{"formula": "phenakite (beryllium silicate)", "xc": "HSE06", "calculated direct gap E_g^dir [eV]": 7.95, "measured": "band gap 8.5 eV (single crystal, 300 K, estimate from VUV reflection and luminescence excitation spectra)"}
{"formula": "InMgSc", "sg": "P6₃/mmc, No. 194", "xc": "r²SCAN+rVV10", "ρ_calc [g/cm3]": 4.67, "energy above the convex hull of competing phases [meV/atom]": 0, "cohesive energy [eV/atom]": 3.28, "Fermi-level density of states [per eV per atom]": 0.19}
{"formula": "Ti4Ir3", "sg": "I4/mmm", "case": "(107) surface", "xc": "r2SCAN", "electron work function [eV]": 4.28}
{"formula": "Ga₂Ag₄Ca", "sg": "P4₂/mnm, No. 136", "xc": "r2SCAN", "cell volume per atom [Å^3/atom]": 19.4}
{"formula": "HfMnCuS₄", "sg": "Imma, No. 74", "xc": "time-dependent r²SCAN", "TDDFT principal electron energy-loss peak position [eV]": 20.9}
{"formula": "Ga₂MgSe₂S₂", "sg": "R3̄m, No. 166", "xc": "r²SCAN+rVV10, without spin-orbit coupling, over all directions", "effective mass of electrons [m_0]": 0.18}
{"formula": "MoYN₃", "sg": "Pna2₁, No. 33", "xc": "r²SCAN+rVV10", "bulk modulus K [GPa]": 177}
{"formula": "KNdGeS4", "sg": "P21", "xc": "the Bethe-Salpeter equation for an X-ray absorption spectrum (on r²SCAN's bands)", "remark": "at one of S's 4 sites", "Bethe–Salpeter S 1s photoabsorption cross section at the lowest-energy peak [Mb]": 0.21}
{"formula": "RhNi₃Pr₂", "sg": "R3̄m, No. 166", "xc": "r2SCAN", "ρ_calc [g/cm3]": 9.25, "energy above the convex hull of competing phases [meV/atom]": 34, "Fermi-level density of states [per eV per atom]": 0.84}
{"formula": "Ag₃Sc", "sg": "Pmmn, No. 59", "xc": "r²SCAN, for the best-conducting or the mean polarisation", "remark": "above a zero of ε1 at 2.92 eV that is too damped to count", "lowest plasmon energy for the most conductive or the average polarisation [eV]": 9.65}
{"formula": "V₃CaO₈", "sg": "P2₁/m, No. 11", "xc": "r²SCAN+U", "ΔH_f [eV/atom]": -2.61}
{"formula": "C15 HfW2", "sg": "Fd-3m", "xc": "the Boltzmann equation for a metal (r²SCAN, scaled by Ziman's formula, with PBEsol's spin-orbit correction)", "r2SCAN Ziman electron-phonon resistivity at 77 K, SOC-corrected where applicable [uOhm cm]": 1.53}
{"formula": "(001) K₃BrCl₂ surface", "sg": "Immm, No. 71", "xc": "r²SCAN+rVV10", "surface energy γ [J/m2]": 0.20}
{"formula": "(112) In₈CoTm₂ surface", "sg": "P4/mmm, No. 123", "case": "no spin", "xc": "PBEsol", "electron work function [eV]": 4.09}
{"formula": "V5GaC2", "sg": "Immm", "case": "(103) surface", "xc": "r²SCAN+rVV10", "surface energy γ [J/m2]": 2.88}
{"formula": "ZnNi₃La₂Si₄", "sg": "P4̄m2, No. 115", "xc": "r2SCAN", "bulk modulus K [GPa]": 120}
{"formula": "GaFeBi₂O₆", "sg": "R3, No. 146", "case": "double counting: following, bands: pbesol, kelvin: 600, wavelength: 633", "xc": "PBEsol+DMFT at 600 K with no U on the anions", "paramagnetic band gap in the DMFT optical calculation [eV]": 2.4, "DMFT reflectance at 633 nm [%]": 20, "DMFT-calculated linear absorption coefficient for 633 nm light [per μm]": 0.0, "DMFT absorption onset (α = 5 μm⁻¹) in the insulating state [eV]": 3.0, "solar absorptance α_s of the 200 nm insulating film (DMFT) [%]": 8}
{"formula": "β-zinc pyrovanadate", "sg": "C2/m, No. 12", "xc": "r2SCAN", "cell volume per atom [Å^3/atom]": 12.1, "measured": "volume 12.71 Å³/atom (diffraction)"}
{"formula": "tristrontium aluminate", "sg": "R3̄, No. 148", "xc": "HSE06", "cell volume per atom [Å^3/atom]": 15.3}
{"formula": "magnesium orthotellurate", "sg": "R3̄, No. 148", "case": "gap: HSE06, wavelength: 193, thickness: 500", "xc": "an independent-particle absorption spectrum (r²SCAN, shifted to HSE06's gap)", "calculated blueshift of the optical absorption onset from the electronic band gap [eV]": 0.44, "RI at 193 nm": 2.14, "refractive-index anisotropy at 193 nm": 0.024}
{"formula": "LaIrSi3", "sg": "I4mm", "xc": "r2SCAN", "logarithmic average phonon frequency ω_log in r2SCAN [meV]": 21.8, "intrinsic London penetration depth calculated with r²SCAN [nm]": 58, "r2SCAN superconducting coherence length in the clean limit [nm]": 931, "λ⟨ω²⟩ (r2SCAN) [meV²]": 321}
{"formula": "Ni₂Sc₃", "sg": "R3̄, No. 148", "xc": "r²SCAN+rVV10", "ρ_calc [g/cm3]": 4.70, "energy above the convex hull of competing phases [meV/atom]": 40, "cohesive energy [eV/atom]": 4.83, "Fermi-level density of states [per eV per atom]": 1.21}
{"formula": "(111) MoYB₃ surface", "sg": "P2₁/m, No. 11", "xc": "r2SCAN", "surface energy γ [J/m2]": 2.30}
{"formula": "PrSn2", "sg": "Cmmm", "xc": "r2SCAN", "cell volume per atom [Å^3/atom]": 28.6}
{"formula": "(202̄1) ErPm₃ surface", "sg": "P6₃/mmc, No. 194", "xc": "r2SCAN", "surface energy γ [J/m2]": 1.01}
{"formula": "MoTeSe", "sg": "P3̄m1, No. 164", "xc": "HSE06", "calculated bandgap [eV]": 0.88}
{"formula": "Fe₃S", "sg": "I4̄, No. 82", "xc": "r2SCAN", "ρ_calc [g/cm3]": 6.75, "energy above the convex hull of competing phases [meV/atom]": 191, "cohesive energy [eV/atom]": 4.32, "Fermi-level density of states [per eV per atom]": 0.35, "measured": "density 7.033 g/cm³ (Cr3P type, 298 K)"}
{"formula": "breyite (calcium metasilicate)", "xc": "r²SCAN, without spin-orbit coupling, over all directions", "effective mass of electrons [m_0]": 0.51}
{"formula": "Ag₂Ca", "sg": "Imma, No. 74", "xc": "r2SCAN", "ΔH_f [eV/atom]": -0.28, "measured": "formation enthalpy -72.31 kJ/mol, or -0.2498 eV/atom (KHg2 type, solution calorimetry)"}
{"formula": "Bi₂TiH", "sg": "R3m, No. 160", "xc": "r²SCAN, intrinsic part, bands filled at 300 K", "σ_SH (r2SCAN, spin ∥ spin current) [ħ/e S/cm]": 136, "spin Hall conductivity (r2SCAN) [ħ/e S/cm]": 98}
{"formula": "CdCuAgSiTe₄", "sg": "I4̄, No. 82", "xc": "AMSET without the carriers' screening of phonons (r²SCAN's bands fitted to HSE06's, with spin-orbit coupling)", "n-type Seebeck coefficient S (10¹⁹ cm⁻³, 600 K, AMSET) [μV/K]": -202, "1/τ_POP (electrons, pure crystal, 600 K) [per ps]": 32.2, "POP share of the total electron scattering rate at 600 K (pure crystal) [%]": 90}
{"formula": "PtMgGd₂O₆", "sg": "P2₁/c, No. 14", "xc": "r2SCAN", "cell volume per atom [Å^3/atom]": 11.8}